Calculated properties

Calculations on In2GaAl2P5 (space group I-4m2) with r²SCAN yield an atomic volume of 22 Å³ per atom.
With GGA-PBEsol, we obtain for tetragonal AgCu2AlS4 (space group I-42m) an atomic volume of 19 Å³ per atom.
With r²SCAN, we obtain for tetragonal MgZn3O4 (space group P-4m2) (biaxially strained by +1% in the (001) plane) an atomic volume of 12 Å³ per atom.
With BEEF-vdW, we obtain for hexagonal SrAuSb (space group P-6m2) (+1.6% uniaxial strain parallel to [11-20]) an atomic volume of 30 Å³ per atom. Measurements on unstrained SrAuSb (P63/mmc) find a volume of 27.40 Å³/atom (diffraction).